First-principles data

r2SCAN shifted to the HSE06 gap predicts that CuGaCl4 (space group Pna2_1) has a refractive index in the long-wavelength limit of 1.75, an optical permittivity ε_opt of 3.08, a n at 589 nm of 1.79, a static electronic birefringence of 0.021, a Δn(589 nm) of 0.026 and an Abbe number Vd of 32. r2SCAN shifted to the HSE06 gap gives K4PbNp3O12 (space group Im-3m) a refractive index in the long-wavelength limit of 2.14, an optical permittivity ε_opt of 4.58, a n at 589 nm of 2.24, an Abbe number Vd of 15, a lowest photon energy with direct absorption coefficient α_dir ≥ 1 μm⁻¹ of 3.53 eV and a theoretical optical absorption onset relative to Eg of 0.60 eV. r2SCAN+rVV10 shifted to the HSE06 gap predicts that InSbS4 (space group P2/m) has a refractive index in the long-wavelength limit of 2.78, an optical permittivity ε_opt of 7.73, a n at 589 nm of 3.07, a static electronic birefringence of 0.055, a Δn(589 nm) of 0.229 and a lowest photon energy with direct absorption coefficient α_dir ≥ 1 μm⁻¹ of 1.60 eV. r2SCAN+rVV10 shifted to the HSE06 gap predicts that BaHgGeS4 (space group Ama2) has a refractive index in the long-wavelength limit of 2.31, an optical permittivity ε_opt of 5.33, a n at 589 nm of 2.43, a static electronic birefringence of 0.186, a Δn(589 nm) of 0.212 and an Abbe number Vd of 14. r2SCAN shifted to the HSE06 gap gives Li3MnTi2Se6 (space group P-1) a refractive index in the long-wavelength limit of 3.10, an optical permittivity ε_opt of 9.59, a n at 589 nm of 3.08, a static electronic birefringence of 0.556, a Δn(589 nm) of 0.168 and a lowest photon energy with direct absorption coefficient α_dir ≥ 1 μm⁻¹ of 1.42 eV. r2SCAN shifted to the HSE06 gap predicts that Mg2MnN3 (space group Cmc2_1) has a refractive index in the long-wavelength limit of 2.59, an optical permittivity ε_opt of 6.73, a n at 589 nm of 2.93, a static electronic birefringence of 0.193, a Δn(589 nm) of 0.290 and a lowest photon energy with direct absorption coefficient α_dir ≥ 1 μm⁻¹ of 1.85 eV. r2SCAN shifted to the HSE06 gap with spin–orbit coupling predicts that Bi2O2IBr (space group P4mm) has a refractive index in the long-wavelength limit of 2.65, an optical permittivity ε_opt of 7.03, a n at 589 nm of 2.92, a static electronic birefringence of 0.257, a Δn(589 nm) of 0.357 and a lowest photon energy with direct absorption coefficient α_dir ≥ 1 μm⁻¹ of 2.42 eV. r2SCAN+U shifted to the HSE06 gap predicts that Co2AlO4 (space group Imma) has a refractive index in the long-wavelength limit of 2.12, an optical permittivity ε_opt of 4.47, a n at 589 nm of 2.20, a static electronic birefringence of 0.037, a Δn(589 nm) of 0.033 and an Abbe number Vd of 16. As measured, AlPO4 (P3221) has an electronic permittivity of 2.32 (in the basal plane, optical value quoted from Weber's handbook). As measured, AlPO4 (cristobalite type) has a refractive index of 1.465 (at 589 nm). r2SCAN shifted to the HSE06 gap predicts that aluminum phosphate (space group P-1) has a refractive index in the long-wavelength limit of 1.35, an optical permittivity ε_opt of 1.82, a n at 589 nm of 1.35, a static electronic birefringence of 0.002, a Δn(589 nm) of 0.002 and an Abbe number Vd of 85. r2SCAN shifted to the HSE06 gap predicts that Rb3TlZn2F8 (space group P-3m1) has a refractive index in the long-wavelength limit of 1.51, an optical permittivity ε_opt of 2.29, a n at 589 nm of 1.53, a static electronic birefringence of 0.011, a Δn(589 nm) of 0.009 and an Abbe number Vd of 39. r2SCAN shifted to the HSE06 gap gives Cs4CaMg3F12 (space group R-3m) a refractive index in the long-wavelength limit of 1.49, an optical permittivity ε_opt of 2.21, a n at 589 nm of 1.50, a static electronic birefringence of 0.003, a Δn(589 nm) of 0.003 and an Abbe number Vd of 96. r2SCAN+rVV10 shifted to the HSE06 gap gives (H3O)PF6 (space group P-1) a refractive index in the long-wavelength limit of 1.39, an optical permittivity ε_opt of 1.94, a n at 589 nm of 1.40, a static electronic birefringence of 0.026, a Δn(589 nm) of 0.026 and an Abbe number Vd of 150. r2SCAN+rVV10 shifted to the HSE06 gap predicts that KAgSeCl6 (space group P312) has a refractive index in the long-wavelength limit of 2.03, an optical permittivity ε_opt of 4.10, a n at 589 nm of 2.14, a static electronic birefringence of 0.076, a Δn(589 nm) of 0.113 and an Abbe number Vd of 11. r2SCAN+U+rVV10 shifted to the HSE06 gap predicts that V2Te2O7F2 (space group P-1) has a refractive index in the long-wavelength limit of 2.04, an optical permittivity ε_opt of 4.16, a n at 589 nm of 2.09, a static electronic birefringence of 0.251, a Δn(589 nm) of 0.269 and an Abbe number Vd of 29. r2SCAN shifted to the HSE06 gap gives BaCu2Se2 (space group Fddd) a refractive index in the long-wavelength limit of 2.85, an optical permittivity ε_opt of 8.14, a n at 589 nm of 3.45, a static electronic birefringence of 0.202, a Δn(589 nm) of 0.621 and a lowest photon energy with direct absorption coefficient α_dir ≥ 1 μm⁻¹ of 1.73 eV. r2SCAN shifted to the HSE06 gap gives CsNaSeF6 (space group P312) a refractive index in the long-wavelength limit of 1.52, an optical permittivity ε_opt of 2.33, a n at 589 nm of 1.55, a static electronic birefringence of 0.001, a Δn(589 nm) of 0.000 and an Abbe number Vd of 32. r2SCAN+rVV10 shifted to the HSE06 gap predicts that CsAgUSe3 (space group Cmcm) has a refractive index in the long-wavelength limit of 2.38, an optical permittivity ε_opt of 5.65, a n at 589 nm of 2.61, a static electronic birefringence of 0.251, a Δn(589 nm) of 0.453 and a lowest photon energy with direct absorption coefficient α_dir ≥ 1 μm⁻¹ of 2.21 eV. r2SCAN shifted to the HSE06 gap predicts that SrMgUO5 (space group C2/c) has a refractive index in the long-wavelength limit of 1.88, an optical permittivity ε_opt of 3.52, a n at 589 nm of 1.92, a static electronic birefringence of 0.045, a Δn(589 nm) of 0.040 and an Abbe number Vd of 31. r2SCAN+U shifted to the HSE06 gap predicts that Ba7CuFe6F34 (space group C2/m) has a refractive index in the long-wavelength limit of 1.50, an optical permittivity ε_opt of 2.25, a n at 589 nm of 1.51, a static electronic birefringence of 0.007, a Δn(589 nm) of 0.007 and an Abbe number Vd of 76. r2SCAN shifted to the HSE06 gap gives Na3AgH4 (space group Pmn2_1) a refractive index in the long-wavelength limit of 1.86, an optical permittivity ε_opt of 3.47, a n at 589 nm of 1.95, a static electronic birefringence of 0.013, a Δn(589 nm) of 0.018 and an Abbe number Vd of 13. r2SCAN shifted to the HSE06 gap predicts that Ba2SrTi3O9 (space group Cmm2) has a refractive index in the long-wavelength limit of 2.23, an optical permittivity ε_opt of 4.96, a n at 589 nm of 2.31, a static electronic birefringence of 0.041, a Δn(589 nm) of 0.059 and an Abbe number Vd of 20. r2SCAN shifted to the HSE06 gap predicts that GaAl2As3 (space group Cc) has a refractive index in the long-wavelength limit of 2.96, an optical permittivity ε_opt of 8.79, a n at 589 nm of 3.30, a static electronic birefringence of 0.004, a Δn(589 nm) of 0.010 and a lowest photon energy with direct absorption coefficient α_dir ≥ 1 μm⁻¹ of 2.40 eV. r2SCAN+rVV10 shifted to the HSE06 gap predicts that C4S6 (space group P2_1/c) has a refractive index in the long-wavelength limit of 2.37, an optical permittivity ε_opt of 5.64, a n at 589 nm of 2.70, a static electronic birefringence of 0.359, a Δn(589 nm) of 0.511 and a lowest photon energy with direct absorption coefficient α_dir ≥ 1 μm⁻¹ of 2.46 eV. r2SCAN+U shifted to the HSE06 gap predicts that MnV5(PO4)6 (space group P1) has a refractive index in the long-wavelength limit of 2.29, an optical permittivity ε_opt of 5.23, a n at 589 nm of 1.85, a static electronic birefringence of 0.639, a Δn(589 nm) of 0.123 and a lowest photon energy with direct absorption coefficient α_dir ≥ 1 μm⁻¹ of 0.82 eV. r2SCAN+rVV10 shifted to the HSE06 gap gives Tl2GaBr3 (space group Immm) a refractive index in the long-wavelength limit of 2.29, an optical permittivity ε_opt of 5.24, a n at 589 nm of 2.47, a static electronic birefringence of 0.020, a Δn(589 nm) of 0.021 and a lowest photon energy with direct absorption coefficient α_dir ≥ 1 μm⁻¹ of 2.47 eV. r2SCAN+rVV10 shifted to the HSE06 gap gives Tl2PdI4 (space group P4/mmm) a refractive index in the long-wavelength limit of 2.38, an optical permittivity ε_opt of 5.65, a n at 589 nm of 2.62, a static electronic birefringence of 0.295, a Δn(589 nm) of 0.477 and a lowest photon energy with direct absorption coefficient α_dir ≥ 1 μm⁻¹ of 2.46 eV. Experiment gives YFeO3 (Pnma) a size of the birefringence of 0.034 (single crystal, n_a - n_b, light along c, wavelengths 1100-1800 nm; later compensator data somewhat smaller, polarization rotation spectrum). r2SCAN+U shifted to the HSE06 gap predicts that yttrium orthoferrite (space group C2/m) has a refractive index in the long-wavelength limit of 2.05, an optical permittivity ε_opt of 4.21, a n at 589 nm of 2.12, a static electronic birefringence of 0.036, a Δn(589 nm) of 0.051 and an Abbe number Vd of 20. r2SCAN shifted to the HSE06 gap predicts that Na2Rh2GeO6 (space group C2/m) has a refractive index in the long-wavelength limit of 2.09, an optical permittivity ε_opt of 4.36, a n at 589 nm of 2.15, a static electronic birefringence of 0.289, a Δn(589 nm) of 0.326 and an Abbe number Vd of 23. r2SCAN+rVV10 shifted to the HSE06 gap predicts that C8H2O4Cl4 (space group P2_1/c) has a refractive index in the long-wavelength limit of 1.82, an optical permittivity ε_opt of 3.33, a n at 589 nm of 1.87, a static electronic birefringence of 0.227, a Δn(589 nm) of 0.259 and an Abbe number Vd of 22. r2SCAN+rVV10 shifted to the HSE06 gap gives Sn3Te2I2 (space group C2/m) a refractive index in the long-wavelength limit of 4.01, an optical permittivity ε_opt of 16.1, a n at 589 nm of 5.16, a static electronic birefringence of 0.996, a Δn(589 nm) of 1.221 and a lowest photon energy with direct absorption coefficient α_dir ≥ 1 μm⁻¹ of 1.05 eV. r2SCAN+rVV10 shifted to the HSE06 gap predicts that C2H8N10 (space group P2_1/c) has a refractive index in the long-wavelength limit of 1.69, an optical permittivity ε_opt of 2.85, a n at 589 nm of 1.71, a static electronic birefringence of 0.296, a Δn(589 nm) of 0.319 and an Abbe number Vd of 38. r2SCAN shifted to the HSE06 gap with spin–orbit coupling gives Fr3IrH6 (space group Fm-3m) a refractive index in the long-wavelength limit of 1.95, an optical permittivity ε_opt of 3.82, a n at 589 nm of 2.01, an Abbe number Vd of 23, a lowest photon energy with direct absorption coefficient α_dir ≥ 1 μm⁻¹ of 3.97 eV and a theoretical optical absorption onset relative to Eg of 0.23 eV.